DFT results

We ran PBEsol on 4H hexagonal Ag and found that its DOS near EF (about ±0.2 eV) is 0.280 states/eV per atom and its average vF is 13.56 10⁵ m/s.
We ran PBEsol on a neutral C vacancy (next to 5 Hf and 1 Zr) in C2HfZr in P4/nmm, no. 129 (32-atom cell) and found that its DOS near EF (about ±0.4 eV) is 0.198 states/eV per atom.
When a neutral O vacancy (next to 1 Ga and 3 Sc) in GaO3Sc in Cm, no. 8 (30-atom cell, from the pure elements) is calculated with PBE, the ΔEf is 5.51 eV.
When a neutral Si vacancy (site 2 of 6) in HfSi8TiZr2 in Cm, no. 8 (24-atom cell) is calculated with PBE, the DOS near EF (about ±0.4 eV) is 0.298 states/eV per atom.
We ran vdW-DF-C09 on a neutral Al vacancy (4-fold site) in a sheet of Al2H2O3S (32-atom cell) (remark: doubtful) and found that its electron affinity (EA) is 5.74 eV.
When the CGe2Si3(100) surface in Imm2, no. 44 (7.2 Å film) is calculated with PBE (remark: doubtful: it includes the strain energy of another functional's geometry), the γ_surf is 1.07 J/m2.
When an Al dopant on a Si site in 2H-CSi in P63mc, no. 186 (under -0.5% of biaxial strain in the (0001) plane, 5.56% Al) is calculated with PBEsol (remark: doubtful), the cell spin magnetic moment is 0.309 Bohr magnetons and the highest spin magnetic moment among all atomic sites is 0.022 Bohr magnetons.
We ran HSE06@PBE on the Br4InRb(010) surface in P21/c, no. 14 (7.2 Å film) and found that its electron affinity (EA) is 3.50 eV.
When the CSi3(11-20) surface in P3m1, no. 156 (10.1 Å film) is calculated with PBEsol, the γ_surf is 0.63 J/m2.
We ran vdW-DF-C09 on the (100) surface of Ag2NiSn in Pmn21 (9.1 Å film) (remark: doubtful: it includes the strain energy of another functional's geometry) and found that its γ_surf is 1.24 J/m2.
We ran PBEsol on a neutral Be-on-Se antisite in zinc-blende BeSe in F-43m (54-atom cell) and found that its cell spin magnetic moment is 2 Bohr magnetons and its highest spin magnetic moment among all atomic sites is 0.156 Bohr magnetons.
We ran PBE on a slab model of the (001) surface of Fe4Ni (about 7 Å thick, with W for the outermost Fe) and found that its net magnetic moment μ is 0.88 Bohr magnetons per atom.
When a Te dopant on an I site in CsI6RbSn in F-43m, no. 216 (4.17% Te) is calculated with PBEsol (remark: doubtful: the moment doesn't fit the electron count, so bands are partly filled on this k-mesh), the cell spin magnetic moment is 1.248 Bohr magnetons and the highest spin magnetic moment among all atomic sites is 0.452 Bohr magnetons.
When O2Zr in Pca21, no. 29 is calculated with PBE (remark: doubtful), the formation energy per atom is -3.44 eV atom⁻¹. When O2Zr (baddeleyite, P21/c) is measured, the formation enthalpy is -3.7915 eV/atom (298.15 K).
When AsGePZn in I212121, no. 24 is calculated with PBE, the V/N is 22.0 Å³/atom.
When rock-salt TiN in Fm-3m is calculated with PET-OMat-S (machine-learned potential), the V/N is 9.6 Å³/atom. Experimentally, it has a volume of 9.51 Å³/atom (diffraction).
We ran r²SCAN0+D4 on Cd3ZnO4 in C2/m and found that its calculated Eg (direct) is 2.088 eV. Experimentally, Cd3ZnO4 (alloy, Fm-3m) has an optical gap of 2.8 eV.
When a slab model of the (110) surface of N2OSi2 (about 9 Å thick, with Sb for the outermost N) is calculated with PBEsol, the calculated Eg (direct) is 1.710 eV.
We ran CHGNet 0.3.0 (machine-learned potential) on Ni2O8SiTiZn2 in Imm2, no. 44 and found that its bulk elastic modulus is 146 GPa.
We ran HSE06@PBE on a sheet of Sn3S2Se4 in Cm (1 layer) and found that its calculated Eg (direct) is 1.494 eV.
We ran SCAN on the antifluorite GeMg2(111) surface (7.3 Å film) and found that its electron affinity (EA) is 2.49 eV.
When ThSbTe in P4/nmm is calculated with r²SCAN+SOC (remark: doubtful: it includes the strain energy of another functional's geometry), the formation energy per atom is -1.21 eV atom⁻¹.
When the Ga4InP5(010) surface in Cm, no. 8 (5.8 Å film) is calculated with optB88-vdW, the electron affinity (EA) is 5.04 eV.
We ran PBE on CoNiSi4 in C2/m and found that its cell parameter a is 6.594 angstrom, its unit cell dimension b is 3.795 angstrom, its unit-cell edge length c is 6.605 angstrom, its mass density is 4.901 g/cm^3, its mean nearest-neighbour distance is 2.311 angstrom and its average distance d_avg from Ni to the 8 nearest atoms is 2.349 angstrom.